Simulation summary

We ran GLLB-SC on delafossite CuAlO2 (R-3m) and found that its calculated VBM–CBM gap is 3.39 eV. We ran DFT (LDA) on α-germanium monotelluride (R3m) (biaxially strained by +1% in the (11-20) plane) and found that its calculated VBM–CBM gap is 0.37 eV. In experiments on unstrained GeTe (R3m), the optical gap is 0.8 eV (crystalline, approximate absorption edge, probably Burstein-shifted above the true gap). When Be2BaN2 (I4/mcm) (in the unit cell of SrBe2N2) is calculated with HSE06@PBE, the calculated VBM–CBM gap is 2.36 eV. We ran HSE06@PBE on hexagonal La2O3 (P-3m1) (+2.4% biaxial strain in the (0001) plane, other dimensions held) and found that its calculated VBM–CBM gap is 5.56 eV. Experimentally, unstrained La2O3 (hexagonal, P-3m1) has a band gap of 5.8 eV. We ran revPBE on delafossite ScCuO2 (R-3m) and found that its calculated VBM–CBM gap is 2.27 eV. When it is measured, the optical gap is 3.88 eV (3-layer polytype, powder, UV-vis absorption spectra). We ran GLLB-SC on ordered AlP0.5As0.5 (P3m1) (+3.6% biaxial strain parallel to (0001), zero out-of-plane strain) and found that its calculated VBM–CBM gap is 2.83 eV. We ran HSE06@PBE on Na2ClF (P4/mmm) and found that its calculated VBM–CBM gap is 7.09 eV. When AlBNAs (R3m) (biaxially strained by -3% in the (0001) plane) is calculated with HSE06+D3(BJ), the calculated VBM–CBM gap is 0.35 eV. We ran PW91 on wurtzite copper iodide and found that its calculated VBM–CBM gap is 1.42 eV. Experimentally, CuI (F-43m) has a band gap of 3.0 eV. When Ag2SrGe2 (I4/mmm) is calculated with rev-vdW-DF2, the calculated VBM–CBM gap is 0.00 eV. We ran DFT-PBEsol on Ag3Ni (P-6m2) and found that its calculated VBM–CBM gap is 0.00 eV. When BeH2 (beryllium hydride) (P42/mnm) is calculated with HSEsol, the calculated VBM–CBM gap is 4.36 eV. When HgH2 (mercury(II) hydride) (P42/mnm) is calculated with HSEsol, the calculated VBM–CBM gap is 2.28 eV. We ran GW (G0W0 from PBE) on antifluorite lithium telluride ([111] axis strained by +2.4%, remaining dimensions unchanged) and found that its calculated VBM–CBM gap is 3.61 eV. We ran GW (G0W0 from PBE) on rock-salt KCl (Fm-3m) (at 4 GPa) and found that its calculated VBM–CBM gap is 8.54 eV. Experimentally, KCl (Fm-3m) at ambient pressure has a band gap of 8.5 eV. We ran DFT-PBEsol on w-boron nitride (biaxially strained by -1% in the (10-10) plane) and found that its calculated VBM–CBM gap is 4.89 eV. In experiments on unstrained BN (hexagonal, P63/mmc), the band gap is 6.4 eV (approximate). We ran HSE06@PBE on Cd4S3Se (P-43m) and found that its calculated VBM–CBM gap is 1.82 eV. We ran RPBE on ordered Mg0.5Zn0.5O (P3m1) (+1.5% biaxial strain parallel to (0001), zero out-of-plane strain) and found that its calculated VBM–CBM gap is 1.85 eV. Experiment gives Mg0.5Zn0.5O (alloy) a band gap of 4.5 eV (film). We ran HSE06@PBE on NaCl-type calcium sulphide (at a pressure of 1 GPa) and found that its calculated VBM–CBM gap is 3.46 eV. When CaS (NaCl type, Fm-3m) at ambient pressure is measured, the band gap is 4.43 eV (single crystal, 2 K, indirect, X conduction band to Gamma valence band). We ran PBEsol+SOC on WGeC2 (R3m) and found that its calculated VBM–CBM gap is 0.00 eV. We ran HSE06@PBE on chalcopyrite lithium indium telluride (I-42d) and found that its calculated VBM–CBM gap is 2.21 eV. When it is measured, the band gap is 1.5 eV (tetragonal, direct). We ran PBE0@PBE on rutile ZnF2 (P42/mnm) and found that its calculated VBM–CBM gap is 6.94 eV. In experiments on ZnF2 (P42/mnm), the band gap is 7.0 eV. When NbV (Pm-3m) is calculated with DFT-PBEsol, the calculated VBM–CBM gap is 0.00 eV. We ran DFT-PBE on RhNb (P4/mmm) and found that its calculated VBM–CBM gap is 0.00 eV. Measurements on it find a band gap of 0 eV (L1_0, a metal, no gap). We ran PBEsol+SOC on Zr2CB (P-3m1) and found that its calculated VBM–CBM gap is 0.00 eV. We ran DFT-r2SCAN on ordered Cd0.5Zn0.5O (P-4m2) and found that its calculated VBM–CBM gap is 0.34 eV. When ordered Cd0.5Hg0.5Se (R3m) is calculated with DFT-HSE06, the calculated VBM–CBM gap is 0.58 eV. When ordered BeTe0.25Se0.75 (P-43m) is calculated with DFT-PBEsol, the calculated VBM–CBM gap is 1.86 eV. We ran DFT-PBEsol on GaIn2AsSb2 (I-4m2) and found that its calculated VBM–CBM gap is 0.00 eV. We ran DFT (LDA) on TiSi2C3 (P3m1) (+1.5% biaxial strain parallel to (0001), zero out-of-plane strain) and found that its calculated VBM–CBM gap is 1.24 eV. We ran DFT-PBEsol on NaTl-type lithium aluminide (-1% [110] uniaxial strain) and found that its calculated VBM–CBM gap is 0.00 eV. Experiment gives unstrained LiAl (NaTl type, Fd-3m) a band gap of 0 eV (metallic, no gap). When ordered ZnS0.5Te0.5 (P3m1) (biaxially strained by +1% in the (0001) plane) is calculated with HSE06@PBE, the calculated VBM–CBM gap is 1.09 eV. In the lab, unstrained ZnS0.5Te0.5 (alloy) shows a band gap of 2.36 eV.